Calculated properties

We ran HSE06 hybrid DFT on In4BNP4 in #160 (-1.2% strain applied along the [0001] axis) and found that its theoretical Eg^dir is 0.229 eV. When NbMoWPt2Si6 in #1 (P1 chemical order, 100% hetero-pairs) is calculated with HSE06 hybrid DFT (remark: doubtful: the average over energy may be far from the value at the Fermi level itself, and can even change the other way), the DOS within ~0.4 eV of EF is 0.354 states/eV per atom. When Au6Pd2Sn3Sb in #25 is calculated with MACE-MPA-0 (machine-learned potential) (remark: without LO-TO splitting), the highest-frequency Γ mode without LO–TO splitting is 159 1/cm. When Cu4CdHgSn2Te8 in #38 is calculated with r2SCAN meta-GGA, the lattice parameter along the a axis is 8.858 angstrom, the cell parameter along the b axis is 8.844 angstrom, the c lattice constant is 12.37 angstrom, the calculated density is 6.257 g cm⁻³, the average nearest-neighbor distance is 2.643 angstrom and the minimum first-shell distance around Cu is 2.579 angstrom. We ran r2SCAN meta-GGA on Ni5Cu3 in #65 and found that its net magnetic moment μ is 0.33 μB per atom. We ran PET-MAD-S 1.6+D3(BJ) (machine-learned potential) on ordered In0.75Ga0.25Se in #160 (+2% (0001) biaxial strain) and found that its mean atomic volume is 28.7 Å³ per atom. When CuHg2AlTe4 in #31 is calculated with DFT (PBEsol), the mean atomic volume is 30.4 Å³ per atom. When Nb2Pt in #129 is calculated with HSE06 hybrid DFT, the theoretical E_gap is 0.00 eV. Experimentally, Nb2Pt (P42/mnm) has a band gap of 0 eV (a metal, no gap). We ran EAM (force field) on CoPt3 in #123 and found that its mean atomic volume is 14.0 Å³ per atom. As measured, CoPt3 (Pm-3m) has a volume of 14.06 Å³/atom (diffraction). We ran DFT (PBEsol) on MgCd2Hg2S5 in R3m (at 6 GPa) and found that its effective mass of electrons is 0.08 m_e. We ran SCAN on TiWRu3Co2Ni in #24 (under 2 GPa) and found that its DOS within ~0.4 eV of EF is 0.893 states/eV per atom. When Na2BiFeO4 in P2/m (on the lattice of Na2TlFeO4) is calculated with HSE06 hybrid DFT, the theoretical E_gap is 1.78 eV. We ran HSE06+D3 on C20H16 in #2 (under 1.5 GPa) and found that its theoretical Eg^dir is 3.716 eV and its hole effective mass (harmonic mean over directions) is 2.547 m_e. We ran r2SCAN+D3(BJ) on C16H10ZnN4S4 in #5 (+1% (010) biaxial strain) and found that its hole effective mass (harmonic mean over directions) is 4.246 m_e, its E(ε) − E(0) is 0.091 meV per atom and its average in-plane normal stress (+ tensile, − compressive) is 0.144 GPa. When Li2Ge2Se3 in #12 is calculated with DFT (PBEsol) (remark: doubtful), the hole effective mass (harmonic mean over directions) is 0.161 m_e. We ran OFR2 on VPdAu in #47 (ε = +2% along [001], all other strain components zero) and found that its DOS within ~0.2 eV of EF is 0.766 states/eV per atom. We ran r2SCAN+D3(BJ) on Ta2WSnS8 in #8 (under 1 GPa) and found that its lattice parameter along the a axis is 24.67 angstrom, its cell parameter along the b axis is 3.349 angstrom, its c lattice constant is 5.825 angstrom, its calculated density is 6.539 g cm⁻³, its average nearest-neighbor distance is 2.452 angstrom and its minimum first-shell distance around Ta is 2.439 angstrom. We ran r2SCAN meta-GGA on Cd2Hg4Se3Te3 in #156 and found that its min. optical phonon freq. at Γ (imag. as negative) is 14.96 1/cm. When Nb12WO33 in #5 (+0.5% (100) biaxial strain) is calculated with r2SCAN meta-GGA, the E(ε) − E(0) is 0.559 meV per atom and the average in-plane normal stress (+ tensile, − compressive) is 1.264 GPa. When Zn2InAl3O8 in #8 is calculated with r2SCAN meta-GGA, the theoretical Eg^dir is 2.785 eV. We ran PBEsol+U on Sc6UO12 in R-3 and found that its mean atomic volume is 11.7 Å³ per atom. We ran MACE-MPA-0 (machine-learned potential) on La6Al2NO in #225 (-3% (110) biaxial strain, out-of-plane dimension fixed) and found that its E(ε) − E(0) is 24.26 meV per atom and its average in-plane normal stress (+ tensile, − compressive) is -5.441 GPa. When W6Ni7 in #166 (+0.5% (0001) biaxial strain) is calculated with PET-OMat-S (machine-learned potential), the E(ε) − E(0) is 0.943 meV per atom and the average in-plane normal stress (+ tensile, − compressive) is 2.309 GPa. We ran r2SCAN+rVV10 on MoVGaC in #164 and found that its mean atomic volume is 12.4 Å³ per atom.